Crystal	Space group	Case	Functional	Remark	Result	lab value
Li$_4$CoCuIn$_2$	R3m	-0.75% (11-20) biaxial strain	PBEsol	-	strain component in the direction normal to (11-20) 0.432 %	-
rutile TiO$_2$	P4$_2$/mnm	-	PBE	-	V/N 10.7 Å^3/atom	volume = 10.38 Å³/atom (diffraction)
NiSe	-	two-dimensional structure, biaxial in-plane strain ε = +4%	PBEsol	-	mean NN distance 2.316 Å; height difference Δz between the highest and lowest atoms 2.422 Å; shortest Ni nearest-neighbour distance 2.316 Å; maximum distance from Ni to its first-shell neighbors 2.792 Å	-
Cd$_3$Al$_2$O$_6$	R3m	cell parameters taken from Cd$_3$Ga$_2$O$_6$	PBE	doubtful	D(E) averaged from about 0.4 eV below to about 0.4 eV above E$_F$ 0.043 states/eV per atom	-
ordered Sn$_{0.125}$Si$_{0.375}$Ge$_{0.5}$	Amm2	-2% (010) biaxial strain	LDA	-	energy difference ΔE with respect to the unstrained lattice 9.426 meV per atom; avg. in-plane stress (+ = tension) -3.326 GPa	-
ordered Hf$_{0.5}$Zr$_{0.5}$CO$_4$	I-4m2	at p = 1.5 GPa	PBE	-	electron effective mass m* 1.71 m0	-
ordered Ge$_{0.25}$Si$_{0.75}$O$_2$	P2/m	-1.6% uniaxial deformation along [100]	rigid-ion Morse (force field)	-	V/N 8.5 Å^3/atom	-
ordered Ta$_{0.5}$Nb$_{0.5}$Ru	P4/mmm	-	PET-OMat-S (machine-learned potential)	-	lowest optical-branch frequency at the BZ center (negative for an imaginary mode) 106.8 cm^-1	-